Within DFT (r2SCAN), PbB2SeS3 [C2, monoclinic] is found to have a mean atomic volume of 20 A^3/atom.
V3HfN4 [I4/mmm, tetragonal] was studied in MACE-MPA-0 (machine-learned potential), where its mean atomic volume equals 10 A^3/atom.
Within DFT (r2SCAN), Sc3Hf [Immm] is found to have a mean atomic volume of 24 A^3/atom.
Within DFT (LDA), PtTi2S4Se2 [P3m1, trigonal] is found to have a mean atomic volume of 18 A^3/atom.
Be2Na2PAs [P-6m2, hexagonal] was studied in DFT-PBEsol, where its mean atomic volume equals 18 A^3/atom.
GaAlIn4N6 [Pm, monoclinic] (-1% uniaxial strain along [100]) was studied in GFN1-xTB (tight binding), where its mean atomic volume equals 15 A^3/atom.
Within DFT (r2SCAN), LuLa3O6 [P3m1, trigonal] is found to have a mean atomic volume of 16 A^3/atom.
PbSn2Ba3O9 [P-3m1, trigonal] was studied in r2SCAN+rVV10, where its mean atomic volume equals 14 A^3/atom.
ordered In0.5Al0.5P [P3m1, trigonal] (at 1 GPa) was studied in PET-OMat-S+D3(BJ) (machine-learned potential), where its mean atomic volume equals 22 A^3/atom.
Al3Ga4NAs6 [R3m, rhombohedral] was studied in DFT-PBEsol, where its mean atomic volume equals 21 A^3/atom.
Within PET-OMAD-S (machine-learned potential), GaKS2 [I4/mcm, tetragonal] is found to have a mean atomic volume of 23 A^3/atom.
NbTiSrBaO6 [F-43m, cubic] was studied in DFT (r2SCAN), where its mean atomic volume equals 13 A^3/atom.
Sn2Rh2Sr [I4/mmm, tetragonal] was studied in r2SCAN+SOC, where its mean atomic volume equals 23 A^3/atom.
Within r2SCAN+D3(BJ)-ATM, BiVBaO6 [P312, trigonal] is found to have a mean atomic volume of 16 A^3/atom.
Ni6Ga4AlIn [I4/mmm] was studied in DFT-PBEsol, where its mean atomic volume equals 12 A^3/atom.
Al5CoLa [P4/mmm, tetragonal] (at 1.5 GPa) was studied in DFT (r2SCAN), where its mean atomic volume equals 18 A^3/atom.
AuRh4 [I4/m, tetragonal] was studied in PET-MAD-S 1.6 (machine-learned potential), where its mean atomic volume equals 14 A^3/atom.
Within DFT (LDA), MgAg2PbS4 [P-42m] is found to have a mean atomic volume of 23 A^3/atom.
Within PET-OMAD-S (machine-learned potential), calcite-type MgCO3 (at 10 GPa) is found to have a mean atomic volume of 9 A^3/atom. In the lab, MgCO3 (R-3c) at ambient pressure shows a volume of 9.30 Å³/atom (diffraction).
Within GFN1-xTB (tight binding), 3R-MoSSe [R3m, rhombohedral] (-0.75% biaxial strain in the (0001) plane) (remark: doubtful: it relaxed to a cell whose proportions differ from the given one's by over 8%) is found to have a mean atomic volume of 19 A^3/atom.
Zn4N2BrI [R-3m, rhombohedral] was studied in DFT-PBEsol, where its mean atomic volume equals 15 A^3/atom.
Cd2Hg2ZnSe5 [R3m] (-1.2% biaxial strain in the (10-10) plane) was studied in Stillinger-Weber (force field), where its mean atomic volume equals 26 A^3/atom.
Pd3In [Pm-3m] (+2% uniaxial strain along [001]) was studied in DFT (r2SCAN), where its mean atomic volume equals 16 A^3/atom.
Within DFT (r2SCAN), Al3As2Sb [P3m1, trigonal] (at 4 GPa) is found to have a mean atomic volume of 24 A^3/atom.